DFT results

At the DFT-HSE06 level, triclinic V7La8SbO32 (space group P1) (no spin) shows a calculated band gap of 5.24 eV. According to DFT-r2SCAN, rhombohedral ordered PbTe0.5Se0.5 (space group R-3m) has a net magnetic moment μ of 0.00 Bohr magnetons per atom. According to G0W0 with spin-orbit coupling, K4CdAs2 (space group R-3m) has a calculated band gap of 1.71 eV. At the DFT-r2SCAN level, a cubic ordered RuSn0.0625Si0.9375(211) slab (space group Fm-3m) shows a surface energy of 1.83 J m-2. According to DFT-r2SCAN, a trigonal HgLa3O2(01-11) slab (space group P-3m1) has a surface energy of 0.74 J m-2. According to DFT-HSE06, hexagonal Al3LuC3 (space group P63/mmc) has a calculated min. direct gap of 2.01 eV and a calculated band gap including spin-orbit coupling of 0.70 eV. According to revTPSS, tetragonal Sc3C4 (space group P4/mnc) has a ΔHf of -0.54 eV atom⁻¹. At the DFT-r2SCAN level, a tetragonal SnHf2(101) slab (space group I4/mcm) shows a surface energy of 1.58 J m-2. According to G0W0 with spin-orbit coupling, monoclinic CdMg2Te3 (space group Cc) has a calculated band gap of 2.97 eV. At the r²SCAN+rVV10 level, tetragonal Ga2BaI6 (space group P42/m) shows a ΔHf of -1.04 eV atom⁻¹. According to r²SCAN+rVV10, a tetragonal AgHf2(332) slab (space group I4/mcm) has a surface energy of 1.84 J m-2. According to DFT-r2SCAN, tetragonal Hf4Y16N20F (space group P-4) (no spin) has a theoretical density of 7.11 g/cm3, a cohesive energy of 6.58 eV atom⁻¹ and a density of states at the Fermi level of 0.136 per eV per atom. At the DFT-r2SCAN level, H_i in orthorhombic Al4Tm3 (space group Cmcm) (remark: 4f moments left out) shows a binding energy (BE) of one additional H atom of 0.83 eV, an effective volume of one added hydrogen atom of -1.3 Å^3 and a net cell magnetic moment change ΔM for one added H atom of 0.00 μ_B. According to DFT-r2SCAN, a tetragonal Sn2Ni2Gd(111) slab (space group P4/nmm) has a vacuum work function of 4.04 eV. According to r²SCAN+U, rhombohedral V2Sr2BaO8 (space group R-3m) has a net magnetic moment μ of 0.00 Bohr magnetons per atom. According to DFT-r2SCAN, F_i in rhombohedral Sc8CN3 (space group R-3m) has a binding energy (BE) of one additional F atom of 5.62 eV, an effective volume of one added fluorine atom of -1.6 Å^3 and a net cell magnetic moment change ΔM for one added F atom of 0.00 μ_B. According to r²SCAN+rVV10, tetragonal MoCd24Hg7Te32 (space group P-42m) has a net magnetic moment μ of 0.00 Bohr magnetons per atom. At the r²SCAN with the RPA's correction level, V_Pt[0] in tetragonal ZnPt5Si (space group P4/mmm) shows a Pt vacancy formation energy with RPA correction of 1.22 eV. According to r²SCAN+rVV10, monoclinic ZrHf3O (space group Cm) has a G of 65 GPa and an elastic modulus (E) of 169 GPa. According to r²SCAN+rVV10, monoclinic TaCoTe2 (space group P21/c) has an equilibrium crystal shape (ECS) flatness of 4.435, a fraction of the Wulff shape covered by the predominant {hkl} family of 68 % and a weighted surface energy of the Wulff shape of 0.43 J m-2. According to DFT-r2SCAN, a monoclinic TaBaK5P4(130) slab (space group Cc) (remark: may be polar) has a surface energy of 0.37 J m-2. At the DFT-r2SCAN level, Pt7Sn (space group Fm-3m) shows a net magnetic moment μ of 0.00 Bohr magnetons per atom. According to DFT-r2SCAN, a tetragonal Cu2PS4(101) slab (space group I-42m) has a surface energy of 0.27 J m-2. According to DFT-HSE06, orthorhombic InBiBa2S5 (space group Cmc21) has a cell volume per atom of 27.6 Å3/atom. Experimentally, it has a volume of 27.36 Å³/atom (293 K, diffraction). At the DFT-r2SCAN level, hexagonal PbCuAs (space group P-6m2) shows a cell volume per atom of 21.6 Å3/atom. According to HSE06+D3, Ag2ZnSiTe4 (space group I-4) has a calculated min. direct gap of 1.73 eV, a theoretical density of 5.98 g/cm3 and an E_compound − E_competing phases of 5 meV atom⁻¹. At the DFT-r2SCAN level, a rhombohedral ZnSc3N(11-20) slab (space group R-3c) shows a surface energy of 1.83 J m-2. According to DD-r²SCANH with spin-orbit coupling, monoclinic Nb4Li2O11 (space group C2/c) has a DD-r²SCANH Eg(min. direct) − Eg(fundamental) of 0.26 eV. At the DFT-r2SCAN level, a hexagonal Ru3ThB2(11-21) slab (space group P6/mmm) (remark: on (11−21), O next to Th, H to Ru) shows a r2SCAN final-state (FS) energy of H2O split into neighbouring adsorbates of -2.14 eV. At the r²SCAN+U level, NbV3O8 (space group Cm) shows a G of 56 GPa and an elastic modulus (E) of 151 GPa. At the DFT-r2SCAN level, V_Mn[0] in L21 SnMnPd2 shows a M_tot(with vacancy) − M_tot(pristine) of -4.5 μ_B. According to HSE06 with spin-orbit coupling where it matters, at 300 K, monoclinic SnHgAg2Se3S (space group Cm) has a valence-band DOS effective mass md* from HSE06 of 0.64 m0.